Computed values

r2SCAN predicts that InGaB2P4 (space group #38) has a V/N of 16.8 Å3/atom.
PBEsol predicts that Cd4SSeTe2 (space group #111) (+2.25% [001]/[100] shear strain) (remark: without LO-TO splitting) has an ω_max(Γ) of 242 cm^-1.
HSE06 predicts that Zr2WSi6 (space group #21) (remark: doubtful: it includes the strain energy of another functional's geometry) has a ΔEf of -0.48 eV atom⁻¹.
GW (G0W0@HSE06) predicts that CaC2-type BaO2 ((110)-plane biaxial strain: -1.5%) has a calculated smallest valence-to-conduction band gap at the same k-point of 4.393 eV.
HISS predicts that ordered AlAs0.6Sb0.4 (space group #160) has a calculated smallest valence-to-conduction band gap at the same k-point of 1.770 eV and a hole effective mass (harmonic mean over directions) of 0.256 m0.
HSE06 predicts that Sc3HfCu2 (space group #123) has a V/N of 19.5 Å3/atom.
PBEsol gives TaZn2Sb (space group #119) (remark: without LO-TO splitting) an ω_max(Γ) of 196 cm^-1.
PET-OMat-S (machine-learned potential) gives MgPb5SSe5 (space group #10) a minimum optical phonon frequency ω_min at the Γ point (imaginary modes negative) of 11.56 cm^-1.
LDA predicts that D022 VAl3 (space group #139) ((110)-plane biaxial strain: -0.5%) has a V/N of 13.7 Å3/atom.
r2SCAN gives Hf2SnSiO8 (space group #35) a conduction-band effective mass of 0.61 m0.
PBEsol predicts that LaGaGe (space group P6/mmm) has a resistivity–mean free path product in the basal plane of 25.42 10⁻¹⁶ Ω m², a ρλ along the c-axis of 33.44 10⁻¹⁶ Ω m², a Poisson's ratio (Voigt–Reuss–Hill average) of 0.221, a speed of sound (longitudinal, polycrystalline) of 4.530 km/s, a transverse sound velocity vt of the polycrystalline aggregate of 2.710 km/s and an elastic Debye temperature θD of 314.9 K.
AM05 gives GaAsTe2 (space group #166) a V/N of 25.3 Å3/atom.
AM05 gives Y2TiIn2 (space group Immm) (remark: doubtful: it includes the strain energy of another functional's geometry) a ΔEf of -0.26 eV atom⁻¹.
HSE06 gives Ca4PSbBr2 (space group P2/m) a calculated E_gap of 1.66 eV.
r2SCAN predicts that NaSr2O6I (space group #148) (remark: doubtful) has a hole effective mass (harmonic mean over directions) of 2.611 m0.
r2SCAN gives Ti2AgAl3 (space group P3m1) a ΔEf of -0.10 eV atom⁻¹.
HSE06 gives SrAg4Sb2 (space group #166) a V/N of 23.8 Å3/atom. In experiments on it, the volume is 23.19 Å³/atom (295 K, diffraction).
TM predicts that HfNiSi2 (space group #31) has a ΔEf of -0.71 eV atom⁻¹.
optPBE-vdW predicts that Sn3Pt2S8Se2 (space group #156) has a hole effective mass (harmonic mean over directions) of 1.806 m0.
r²SCAN+SOC gives Pb5SSe2Te2 (space group #107) a conduction-band effective mass of 0.14 m0.
PBEsol predicts that BaSr2Cu6Ga3 (space group #12) has a largest normal-mode wavenumber at the simulation cell's Brillouin-zone center of 231.1 cm^-1 and a formation energy referenced to the R-3m phases of BaCu2Ga and SrCu2Ga of 2.353 meV/atom.
r2SCAN gives BaAgGa (space group #129) a ΔEf of -0.31 eV atom⁻¹.
PET-OMAD-S (machine-learned potential) predicts that Mg2ScSn (space group P4/mmm) (at 6 GPa) has a minimum optical phonon frequency ω_min at the Γ point (imaginary modes negative) of 169.1 cm^-1.
PET-OMAD-S (machine-learned potential) gives CuYIn (space group #194) a Hill-averaged shear modulus GH of 35.73 GPa, a Young's modulus (Voigt–Reuss–Hill average) of 92.14 GPa, a Poisson's ratio (Voigt–Reuss–Hill average) of 0.289, a speed of sound (longitudinal, polycrystalline) of 4.112 km/s, a transverse sound velocity vt of the polycrystalline aggregate of 2.239 km/s and an elastic Debye temperature θD of 270.6 K.